{"formula": "V2CS2", "sg": "R-3m, rhombohedral", "xc": "r²SCAN+rVV10", "plasma energy [eV]": 3.22, "root-mean-square Fermi velocity [×10⁵ m/s]": 4.20, "ρ_0λ product [×10⁻¹⁶ Ω m²]": 20.4, "lowest free-carrier plasma energy [eV]": 1.32, "maximum plasma frequency [eV]": 3.83, "ρλ along the most favorable axis [×10⁻¹⁶ Ω m²]": 14.4}
{"formula": "ScPdPt2", "sg": "P4/mmm, tetragonal", "xc": "r²SCAN", "ε_2^inter(3 eV)": 23, "ε_2^inter(5 eV)": 7.9}
{"formula": "SnGe2F6", "sg": "C2/c, monoclinic", "xc": "r²SCAN+rVV10", "per-atom electron population of the occupied Sn(5s) states": 1.8, "VBM-referenced center of mass of the occupied Sn 5s partial DOS [eV]": -3.46, "per-atom electron population of the occupied Sn(5p) states": 0.8, "VBM-referenced center of mass of the occupied Sn 5p partial DOS [eV]": -4.12, "per-atom electron population of the occupied Ge(4s) states": 1.6, "VBM-referenced center of mass of the occupied Ge 4s partial DOS [eV]": -3.97}
{"formula": "AgHg2GaSe4", "sg": "I-42m", "xc": "r²SCAN+rVV10", "solar absorptance of an opaque sample [%]": 71, "T_vis of a 10 nm film [%]": 47, "hyperbolic spectral bandwidth Δ(ħω) [eV]": 0.00, "absorptive part ε_2 of the interband dielectric function averaged from 800 to 2500 nm": 2.7}
{"formula": "Gd3AgSiS7", "sg": "P6_3, hexagonal", "xc": "r²SCAN", "per-atom electron population of the occupied S(3p) states": 4.7, "VBM-referenced center of mass of the occupied S 3p partial DOS [eV]": -2.45}
{"formula": "CrPd6Zn5", "sg": "Cmmm, orthorhombic", "xc": "r²SCAN", "cell volume per atom [A^3/atom]": 14.1}
{"formula": "La2Rh2Zn", "sg": "Immm, orthorhombic", "xc": "r²SCAN", "σ_abs/V for a small spherical nanoparticle in water at λ = 400–700 nm [μm²/μm³]": 13, "σ_abs/V for a small spherical nanoparticle in water at λ = 700–1350 nm [μm²/μm³]": 6.0}
{"formula": "Ca6TiO8", "sg": "Fm-3m, cubic", "xc": "r²SCAN", "energy offset between the first and second valence bands [eV]": 0.00}
{"formula": "Tl3Er2YSe6", "sg": "C2/m, monoclinic", "xc": "r²SCAN+rVV10", "VBM-referenced center of mass of the occupied Se 4p partial DOS [eV]": -2.76}
{"formula": "zinc diphosphide", "sg": "Pna2_1, orthorhombic", "xc": "r²SCAN", "bulk modulus [GPa]": 77, "measured": "ZnP2 (P41212): bulk modulus 63.6 GPa (single crystal, ultrasonic velocities)"}
{"formula": "alpha-NaHg", "xc": "r²SCAN", "ε_2^inter(3 eV)": 12, "ε_2^inter(5 eV)": 2.6}
{"formula": "CoSiF6·6H2O", "sg": "P-1, triclinic", "xc": "r²SCAN+U+rVV10", "stiffness coefficient c44 [GPa]": 17.6, "stiffness coefficient c55 [GPa]": 17.6, "stiffness coefficient c66 [GPa]": 16.6, "stiffness coefficient c14 [GPa]": -1.1, "stiffness coefficient c15 [GPa]": 0.3, "stiffness coefficient c16 [GPa]": 0.7}